DFT results

LiYAgP2 [Pmmm], -1% uniaxial strain along [010] by PET-MAD-S 1.6 (machine-learned potential) (remark: doubtful: it relaxed to a cell whose proportions differ from the given one's by over 8%) -> volume 17.5 Å³/atom
CdHgBe2S4 [P3m1] by PET-OMat-S (machine-learned potential) -> elastic constant C44 25.33 GPa
LaYTi2O6 [P4/mmm] by MACE-MPA-0 (machine-learned potential) -> bulk modulus 210 GPa
SnGe [Pmma], -0.8% uniaxial strain along [100] by DFT-PBEsol (remark: doubtful) -> density of states within about 0.2 eV of the Fermi level 0.098 states/eV per atom
Li2Zn2AlSb [R3m], +2% uniaxial strain along [0001], other dimensions held by rev-vdW-DF2 -> density of states within about 0.2 eV of the Fermi level 0.279 states/eV per atom
SnGeO4 [Cmmm], +1.5% uniaxial strain along [001] by DFT-PBE -> energy relative to the unstrained cell 2.129 meV/atom, uniaxial stress, positive in tension 3.880 GPa
Ni2H [R-3m], no spin by DFT (LDA) (remark: doubtful) -> density of states within about 0.4 eV of the Fermi level 0.974 states/eV per atom
Ga6Al2TeSe7 [P3m1], +0.5% biaxial strain in the (10-10) plane by PBE+D3(BJ) -> volume 25.4 Å³/atom
hexagonal LaCl3 [P63/m] by revPBE+D3 (remark: without LO-TO splitting) -> top optical phonon 261 cm-1; vs lab value: highest zone-centre phonon = 217 cm⁻¹ (Raman scattering)
GaAl3N4 [P-43m], at 16 GPa by MS2 -> volume 9.9 Å³/atom
In6Te [R-3m] by DFT-r2SCAN -> energy of formation -0.03 eV/atom
HgZnSeTe [R3m] by DFT-PBE (remark: without LO-TO splitting) -> top optical phonon 162 cm-1
Mg2CdZn2Te5 [Imm2], +0.75% biaxial strain in the (010) plane by PET-MAD-S 1.6+D3(BJ) (machine-learned potential) -> energy relative to the unstrained cell 0.795 meV/atom, mean in-plane stress, positive in tension 0.555 GPa
LaSc2AlO6 [R32] by MACE-MPA-0 (machine-learned potential) -> shear modulus (Hill average) 51.50 GPa, Young's modulus (Hill average) 137.2 GPa, elastic constant C11 255.9 GPa, elastic constant C12 137.0 GPa, elastic constant C13 75.73 GPa, elastic constant C33 177.3 GPa
Cd4SSe2Te [P3m1] by DFT-HSE06 -> theoretical band gap 0.66 eV
Ca2TiSnO6 [I4/m] by WC -> theoretical band gap 3.17 eV